Calculated properties

We ran PBE0@PBE on the (001) facet of InGaAlN3 (space group No. 4) (t_film = 9.8 Å) and found that its calculated electronic band gap is 3.48 eV.
We ran PBE+D3(BJ) on zinc-blende GaP and found that its calculated electronic band gap is 1.67 eV. In experiments on it, the band gap is 2.25 eV (zincblende, indirect).
We ran LDA on a two-dimensional (2D) nanosheet of beta-ZrNCl (1-layer) and found that its calculated electronic band gap is 1.87 eV. Experimentally, bulk ZrNCl (R-3m) has a band gap of 2.5 eV.
When a two-dimensional (2D) nanosheet of BiVP2Br2 (space group No. 6) (1-layer) is calculated with HSEsol, the calculated electronic band gap is 0.00 eV.
When a two-dimensional (2D) nanosheet of GeSb2Te4 (space group No. 160) (1-layer) is calculated with HSE06, the calculated electronic band gap is 0.67 eV.
When Ga2O3 (space group No. 148) is calculated with RPBE, the calculated electronic band gap is 2.50 eV. Measurements on Ga2O3 (β, C2/m) find a band gap of 4.7 eV (approximate).
We ran PBEsol on Al2B4P5N (space group Cm) and found that its calculated electronic band gap is 0.87 eV.
When the (110) facet of Ta2W2Mo (space group No. 107) (t_film = 9.1 Å) is calculated with PBE, the calculated electronic band gap is 0.00 eV.
When beta-Si3N4 is calculated with LDA, the calculated electronic band gap is 4.07 eV. In the lab, Si3N4 (amorphous) shows a band gap of 5.0 eV (approximate value).
When the (110) facet of Sn3Si (space group No. 122) (t_film = 8.4 Å) is calculated with PBEsol, the calculated electronic band gap is 0.00 eV.
When Ge2SnSiO8 (space group No. 71) is calculated with HSE06@PBE, the calculated electronic band gap is 3.78 eV.
We ran PBE on the (100) facet of MoCrO4 (space group No. 65) (t_film = 9.7 Å) (remark: not the ground state) and found that its calculated electronic band gap is 0.00 eV.
We ran HSE06@PBE on CaMg2Sb2 (space group P-3m1) and found that its calculated electronic band gap is 1.33 eV.
We ran PBEsol on a sheet of ZrTiPt2Se4Te4 and found that its calculated electronic band gap is 0.16 eV.
We ran HSE06 on SrMg2FeH8 (space group No. 164) and found that its calculated electronic band gap is 3.84 eV.
When a film with its surfaces parallel to the (001) planes of WNbSi4 (≈12-Å-thick layer) is calculated with SCAN, the calculated electronic band gap is 0.00 eV.
When the (11-20) facet of ZnSiPAs (space group No. 160) (t_film = 5.7 Å) is calculated with LDA, the calculated electronic band gap is 0.00 eV.
We ran PBE0@PBE on BAlN2 (space group No. 156) and found that its calculated electronic band gap is 6.16 eV.
We ran HSE06@PBE on a two-dimensional (2D) nanosheet of WS3 (space group No. 130) (2 ML) and found that its calculated electronic band gap is 1.58 eV.
We ran HSE06@PBE on the (100) facet of tetragonal HfO2 (t_film = 9.0 Å) and found that its calculated electronic band gap is 4.76 eV. Experimentally, bulk HfO2 (phase not stated) has a band gap of 5.8 eV (approximate).
We ran PBEsol on a (111) film of Au (about 13 Å thick) and found that its calculated electronic band gap is 0.00 eV.
When a two-dimensional (2D) nanosheet of berndtite (SnS2) (space group No. 164) (5 ML) is calculated with HSE06@PBE, the calculated electronic band gap is 2.18 eV. As measured, SnS2 (P-3m1) has a band gap of 2.27 eV (monolayer).
We ran PBE on the (010) facet of Cd2Hg3Se2Te3 (space group No. 8) (t_film = 6.9 Å) and found that its calculated electronic band gap is 0.95 eV.
When the (0001) facet of phenacite-type Ge3N4 (t_film = 7.7 Å) is calculated with PBE+D3(BJ), the calculated electronic band gap is 0.79 eV.
When the (10-10) facet of wurtzite ZnO (t_film = 5.6 Å) is calculated with GLLB-SC, the calculated electronic band gap is 3.07 eV. Measurements on bulk ZnO (wurtzite, P63mc) find a band gap of 3.2 eV.
We ran HSE06@PBE on the (11-20) facet of In2GaAlN4 (space group No. 156) (t_film = 5.1 Å) and found that its calculated electronic band gap is 1.55 eV.
We ran HSE06@PBE on the (010) facet of CdPbO2 (space group No. 11) (t_film = 6.0 Å) and found that its calculated electronic band gap is 3.06 eV.
We ran HSE06 on PbGeSSe (space group No. 31) (remark: doubtful: the step to a band edge, which was taken from another method's bands, may not hold here) and found that its calculated electronic band gap is 0.69 eV.
When the (10-10) surface of 4H-SiC (space group P63mc) (8.1 Å film, hydrogen-capped) is calculated with PBE, the calculated electronic band gap is 2.76 eV. When bulk SiC (4H polytype, P63mc) is measured, the band gap is 3.26 eV.
We ran LDA on the (110) facet of Ni2GeSi (space group No. 25) (t_film = 4.6 Å) and found that its calculated electronic band gap is 0.00 eV.
When the (100) facet of MoNi (space group No. 129) (t_film = 11.0 Å) is calculated with PBE, the calculated electronic band gap is 0.00 eV.
When the (110) surface of NbRu2Al (space group Fm-3m) (8.7 Å film) is calculated with PBE, the calculated electronic band gap is 0.00 eV.